1. tantalum niobium carbide (TaNb2C3) in P-3m1, trigonal: MACE-MPA-0 (machine-learned potential) V/N 11.4 Å³/atom
2. scandium indium aluminum nitride (ScInAlN3) in P3m1, trigonal, uniaxial strain ε = -0.75% along [11-20]: MACE-MPA-0 (machine-learned potential) V/N 10.9 Å³/atom
3. TiGe3O8 in Immm, orthorhombic: SevenNet-l3i5+D3(BJ) (machine-learned potential) V/N 9.8 Å³/atom
4. magnesium zinc oxide (MgZn4O5) in R-3m, rhombohedral: GGA-PBE V/N 10.1 Å³/atom
5. HfV2O7 in Pa-3, +0.8% biaxial strain in the (111) plane: PET-OMat-S (machine-learned potential) V/N 18.2 Å³/atom [experimental value: unstrained HfV2O7 (Pa-3): volume = 16.77 Å³/atom (diffraction)]
6. barium calcium hydride (Ba3CaH8) in Pm-3m, cubic: GGA-PBE V/N 19.1 Å³/atom
7. cubic Laves phase NbCr2: GGA-PBEsol V/N 13.6 Å³/atom [experimental value: volume = 14.13 Å³/atom (diffraction)]
8. cubic Laves phase ScAl2: GGA-PBEsol V/N 17.8 Å³/atom
9. B2 RhAl: GGA-PBEsol V/N 13.1 Å³/atom
10. ilmenite-type ZnGeO3: PET-MAD-S 1.6 (machine-learned potential) V/N 9.9 Å³/atom
11. tungsten molybdenum silicide (W2MoSi6) in C222, orthorhombic, uniaxial strain ε = -0.5% along [001]: CHGNet 0.3.0 (machine-learned potential) V/N 13.6 Å³/atom
12. intermetallic Mg2PdZn in P4/mmm, tetragonal, uniaxial strain ε = -3% along [110]: PET-OMat-S (machine-learned potential) V/N 16.9 Å³/atom
13. Pb2SnSSe2 in Immm: r2SCAN+rVV10 V/N 27.3 Å³/atom
14. Ga2TeS in P4/mmm, tetragonal, under an applied pressure of 1 GPa: GGA-PBE V/N 22.1 Å³/atom
15. potassium aluminum ruthenium oxide (KAlRu2O6) in Imm2, orthorhombic: DFT-LDA V/N 10.4 Å³/atom
16. delafossite ScCuO2 in R-3m, rhombohedral, uniaxial strain ε = +2.4% along [0001]: PET-OMAD-S (machine-learned potential) V/N 12.6 Å³/atom [experimental value: unstrained ScCuO2 (R-3m): volume = 12.75 Å³/atom (diffraction)]
17. zincblende GaAs: GFN1-xTB (tight binding) V/N 24.1 Å³/atom [experimental value: volume = 22.59 Å³/atom (diffraction)]
18. ZrSi2O6 in C222, orthorhombic: r²SCAN V/N 17.1 Å³/atom
19. intermetallic W2Mo in Fmmm, orthorhombic, uniaxial strain ε = +0.75% along [010]: GGA-PBEsol V/N 15.7 Å³/atom
20. 1T-HfS2, uniaxial strain ε = +1% along [1-100]: MACE-MPA-0+D3(BJ) (machine-learned potential) V/N 21.7 Å³/atom
21. zirconium iron germanide (ZrFe6Ge6) in P6/mmm, hexagonal, non-spin-polarized: r²SCAN V/N 13.1 Å³/atom [experimental value: ZrFe6Ge6 (P6/mmm): volume = 13.59 Å³/atom (diffraction)]
22. L12 Ni3Fe, -1.2% (001) biaxial strain: CHGNet 0.3.0 (machine-learned potential) V/N 10.9 Å³/atom [experimental value: unstrained Ni3Fe (Pm-3m): volume = 11.14 Å³/atom (diffraction)]
23. Cd2Zn2STe3 in Cm: PET-OMAD-S (machine-learned potential) V/N 28.5 Å³/atom
24. hafnium zirconium titanium oxide (HfZr2TiO8) in Cm, monoclinic, uniaxial strain ε = +0.75% along [100]: PET-OMat-S+D3(BJ) (machine-learned potential) V/N 13.6 Å³/atom
25. Zn4Se3Te in P3m1: DFT-LDA V/N 23.2 Å³/atom
26. hafnium niobium nitride (Hf3NbN4) in C2/m, monoclinic, +1.2% (010) biaxial strain: GGA-PBEsol V/N 11.3 Å³/atom
27. Ge2SiC in P-4m2, +1% biaxial strain in the (001) plane: GFN1-xTB (tight binding) V/N 18.2 Å³/atom
28. La2ZnSnO6 in R-3: DFT-LDA V/N 12.6 Å³/atom
29. wurtzite CuCl: PET-OMAD-S+D3(BJ) (machine-learned potential) V/N 17.8 Å³/atom [experimental value: volume = 21.25 Å³/atom (diffraction)]
30. intermetallic PtBi2 in P31m, trigonal: PET-OMat-S (machine-learned potential) V/N 27.4 Å³/atom [experimental value: PtBi2 (Pa-3): volume = 25.08 Å³/atom (diffraction)]
31. potassium scandium vanadium phosphide (KSc3VP4) in P-43m, cubic, +1.2% (001) biaxial strain: PET-OMat-S (machine-learned potential) V/N 27.8 Å³/atom
32. YSc2N3 in P4/mmm, +0.75% biaxial strain in the (100) plane: GGA-PBEsol V/N 12.4 Å³/atom